Simulation summary

Calculations on ordered Ba0.25Sr0.75O (Pm-3m) (-2% biaxial strain in the (001) plane) with HISS yield a computed band gap of 4.34 eV.

Calculations on inverse spinel Fe3O4 (+3% uniaxial strain along [001]) with HSE06 yield a computed band gap of 0.00 eV.

Calculations on Ca4OS3 (Pmn2_1) (+3.6% shear strain between [100] and [010]) with PBE0 yield a computed band gap of 4.58 eV.

With SCAN+rVV10, we obtain for intermetallic CaMgSn (P4/nmm) a computed band gap of 0.00 eV.

Calculations on intermetallic NbPdAl (I4mm) (on the lattice of NbPdGa) with HSE06 yield a computed band gap of 0.00 eV.

With PBEsol, we obtain for Na2TeO3 (P321) a computed band gap of 3.05 eV.

With DD-r2SCANH, we obtain for SrSc2O4 (strontium scandium oxide) (Ama2) a computed band gap of 6.39 eV.

Calculations on intermetallic Zr2MoAu (Fm-3m) (+2% biaxial strain in the (001) plane) with r2SCAN yield a computed band gap of 0.00 eV.

Calculations on HfS2 (hafnium sulfide) (R-3m) (+1% uniaxial strain along [0001]) with GW (G₀W₀@r2SCAN) (remark: doubtful: the step to a band edge, which was taken from another method's bands, may not hold here) yield a computed band gap of 2.23 eV. When unstrained HfS2 (1T octahedral layered, P-3m1) is measured, the band gap is 1.96 eV.

With TASK, we obtain for Cs2SrMg2S4 (C2/m) (+1.6% biaxial strain in the (001) plane, other dimensions held) a computed band gap of 4.94 eV.

With HSE06, we obtain for intermetallic EuNiZnAl2 (Fmm2) a computed band gap of 0.00 eV.

With GLLB-SC, we obtain for Na2HgSe2 (sodium mercury selenide) (I4/mmm) (+0.8% biaxial strain in the (001) plane) a computed band gap of 2.63 eV.

Calculations on TiPt2Se3Te3 (P3m1) with HSE12+SOC yield a computed band gap of 0.00 eV.

With WC, we obtain for KCaBr3 (potassium calcium bromide) (Cmcm) a computed band gap of 4.54 eV.

With PBEsol, we obtain for MnCr2Se4 (manganese chromium selenide) (P-1) (-3% biaxial strain in the (001) plane) a computed band gap of 0.00 eV.

With DD-RSH-CAM, we obtain for ScInSe3 (P21/m) a computed band gap of 2.35 eV.

Calculations on intermetallic Sc6Pd3LiAg2 (Immm) with LDA yield a computed band gap of 0.00 eV.

With PBEsol, we obtain for intermetallic Sc3Pb2 (R-3m) a computed band gap of 0.00 eV.

Calculations on ZnTe (zinc telluride) (+1.2% uniaxial strain along [001]) with HSE06 yield a computed band gap of 2.19 eV. In experiments on unstrained ZnTe (cubic, F-43m), the band gap is 2.26 eV (300 K).

Calculations on intermetallic CaZn3Ga (I4mm) with HSE06 yield a computed band gap of 0.00 eV.

With HSE06, we obtain for Zn3SnTe4 (zinc tin telluride) (I-42m) a computed band gap of 0.78 eV.

Calculations on TiAgAl (P63/mmc) with r2SCAN+rVV10 yield a computed band gap of 0.00 eV.

With HSE06, we obtain for Y2AsSe (Pmmn) a computed band gap of 0.00 eV.

With HSE06, we obtain for Cs2Li4Br5Cl (I-42m) (at 0.5 GPa) a computed band gap of 5.92 eV.